ZrHfCa2SbP3 (Pm) (biaxial ε∥ = -0.5%, (001) plane) was studied in HSE03+SOC, where its N(E) within ~0.2 eV of EF equals 0.124 states/eV per atom, its strain energy equals 0.509 meV/atom and its direction-averaged in-plane stress σip (positive for tension) equals -0.709 GPa. W8TiTa (P-1) was studied in BEEF-vdW, where its N(E) within ~0.2 eV of EF equals 0.480 states/eV per atom. VRhSb (F-43m) (at 2.5 GPa) was studied in TASK, where its N(E) within ~0.2 eV of EF equals 0.898 states/eV per atom, its average Fermi velocity equals 2.249 10⁵ m/s, its electron spin polarization in an energy window around EF equals 71.62 % and its largest local magnetic moment (spin contribution) equals 1.839 Bohr magnetons. Ta3Nb2Au (P4/mmm) was studied in MS0, where its N(E) within ~0.2 eV of EF equals 0.888 states/eV per atom. Within WC, MoSi2-type PdTi2 (I4/mmm) is found to have a N(E) within ~0.2 eV of EF of 0.643 states/eV per atom and an average Fermi velocity of 4.039 10⁵ m/s. Within HSE12s, Ru2VTa (P4/mmm) is found to have a N(E) within ~0.2 eV of EF of 0.327 states/eV per atom, an average Fermi velocity of 4.012 10⁵ m/s, an elastic stiffness c11 of 316.1 GPa, an elastic stiffness c12 of 257.5 GPa, an elastic stiffness c13 of 218.4 GPa and an elastic stiffness c33 of 463.5 GPa. Within DFT-LDA, NaCl-type scandium monosulphide (uniaxial strain ε = +3.6% along [110]) is found to have a N(E) within ~0.2 eV of EF of 0.480 states/eV per atom, an average Fermi velocity of 7.601 10⁵ m/s, a strain energy of 8.772 meV/atom and a uniaxial stress (+ tensile, − compressive) of 4.630 GPa. Within LDA+SOC, AgLa2Si (Fm-3m) is found to have a N(E) within ~0.2 eV of EF of 1.016 states/eV per atom and an average Fermi velocity of 2.271 10⁵ m/s. Rh3Cu (I4/mmm) was studied in HSE06 hybrid DFT, where its N(E) within ~0.2 eV of EF equals 0.683 states/eV per atom, its average Fermi velocity equals 5.156 10⁵ m/s, its Hill-averaged shear modulus GH equals 116.7 GPa, its isotropic Young's modulus in the Voigt–Reuss–Hill (VRH) scheme equals 302.4 GPa, its elastic stiffness c11 equals 351.7 GPa and its elastic stiffness c12 equals 204.4 GPa. HfZr2TaN4 (P3m1) was studied in HSE06 hybrid DFT, where its N(E) within ~0.2 eV of EF equals 0.309 states/eV per atom. AlGa2 (P4/mmm) was studied in r2SCAN meta-GGA (remark: doubtful), where its N(E) within ~0.2 eV of EF equals 0.374 states/eV per atom. Within BLYP, ZnPtMg (Amm2) is found to have a N(E) within ~0.2 eV of EF of 0.347 states/eV per atom. Pt2NiNb (Pmmn) was studied in N12, where its N(E) within ~0.2 eV of EF equals 0.504 states/eV per atom. Cu2Ru3Mo (P4/mmm) was studied in optB88-vdW, where its N(E) within ~0.2 eV of EF equals 1.445 states/eV per atom. Within N12, Si3C2Ge (I-4m2) (+1.5% biaxial strain in the (100) plane) is found to have a N(E) within ~0.2 eV of EF of 0.202 states/eV per atom, a strain energy of 2.989 meV/atom and a direction-averaged in-plane stress σip (positive for tension) of 0.834 GPa. cubic Laves phase Co2Nb (uniaxial strain ε = +1% along [111]) was studied in HSE06 hybrid DFT, where its N(E) within ~0.2 eV of EF equals 0.907 states/eV per atom, its strain energy equals 0.980 meV/atom and its uniaxial stress (+ tensile, − compressive) equals 2.743 GPa. Within HSE06 hybrid DFT, L12 GaFe3 (strained +3% in shear between [001] and [110]) is found to have a N(E) within ~0.2 eV of EF of 0.436 states/eV per atom, an electron spin polarization in an energy window around EF of -41.96 %, a largest local magnetic moment (spin contribution) of 3.006 Bohr magnetons, a strain energy of -3.926 meV/atom and a τ_shear of 0.469 GPa. Measurements on unstrained GaFe3 (Fm-3m) find an ordered moment of 1.7 μB (for Fe). Within DFT (PBEsol), NiPdGe (P4/nmm) is found to have a N(E) within ~0.2 eV of EF of 0.159 states/eV per atom, a Drude plasma energy ħω_p averaged over directions of 3.334 eV, a ħω_p,ab of 3.389 eV, an ωp ∥ c of 3.222 eV, an orientationally averaged ρλ figure of merit of 27.65 10⁻¹⁶ Ω m² and a (ρλ)_ab of 25.87 10⁻¹⁶ Ω m². Z phase (CrTaN) (biaxial ε∥ = -0.75%, (001) plane) was studied in rMGGAC, where its N(E) within ~0.2 eV of EF equals 0.339 states/eV per atom. SnIn (Pm-3m) was studied in r2SCAN+SOC, where its N(E) within ~0.2 eV of EF equals 0.520 states/eV per atom and its average Fermi velocity equals 13.04 10⁵ m/s. MgHfNiZn (F-43m) (on the lattice of MgHfPtZn) was studied in r2SCAN meta-GGA, where its N(E) within ~0.2 eV of EF equals 0.556 states/eV per atom, its average Fermi velocity equals 4.161 10⁵ m/s, its largest local magnetic moment (spin contribution) equals 0.000 Bohr magnetons, its Drude plasma energy ħω_p averaged over directions equals 4.078 eV and its orientationally averaged ρλ figure of merit equals 14.05 10⁻¹⁶ Ω m². CuSnO2 (P63/mmc) was studied in r2SCAN meta-GGA, where its N(E) within ~0.2 eV of EF equals 0.464 states/eV per atom and its electron spin polarization in an energy window around EF equals -58.13 %. Pt2ZrS2Se4 (P3m1) (strained +4.5% in shear between [11-20] and [1-100]) was studied in r2SCAN+rVV10, where its N(E) within ~0.2 eV of EF equals 0.102 states/eV per atom, its strain energy equals 7.805 meV/atom and its τ_shear equals 2.567 GPa. Within rev-vdW-DF2, InCuZr (P63mc) is found to have a N(E) within ~0.2 eV of EF of 0.313 states/eV per atom.